At the QSGW with the vertex level, cubic cadmium(II) telluride (r2SCAN+rVV10 optimized structure) shows a calculated band-gap energy of 1.94 eV. When it is measured, the band gap is 1.4 eV (zincblende).
According to DFT-r2SCAN, pyrite-type nickel disulphide has a calculated direct band gap of 0.82 eV.
At the vdW-DF2 level, La3S4 [I-43d] shows an enthalpy of formation of -2.33 eV atom⁻¹. Experimentally, it has a formation enthalpy of -401 kcal/mol (298 K).
According to DFT-PBEsol, orthorhombic lithium copper vanadate has a static dielectric constant κ of 15.2. As measured, it has a static permittivity of 7.4 (single crystal, along a, 2 K, linear background of quasi-static polarisation loops).
At the vdW-DF-cx level, α-PbAlO(BO<sub>3</sub>) shows a bulk modulus K of 86 GPa.
At the optB88-vdW level, chalcopyrite cadmium germanium diarsenide [I-42d, no. 122] shows an elastic stiffness constant C<sub>33</sub> of 70.9 GPa, an elastic stiffness constant C<sub>44</sub> of 36.2 GPa and an elastic stiffness constant C<sub>66</sub> of 34.2 GPa. When it is measured, the C33 is 86.6 GPa (single crystal), the C44 is 43.2 GPa (single crystal) and the C66 is 42.3 GPa (single crystal).
According to PBE+D3, Mg2Si [Fm-3m] has an enthalpy of formation of -0.16 eV atom⁻¹. In the lab, it shows a formation enthalpy of -67 kJ/mol, or -0.23 eV/atom.
At the PBEsol, at 300 K with vibrations, on the crystal relaxed again in that level, fluorite calcium difluoride shows a V/N of 13.6 Å³ per atom. Experimentally, it has a volume of 13.58 Å³/atom (diffraction).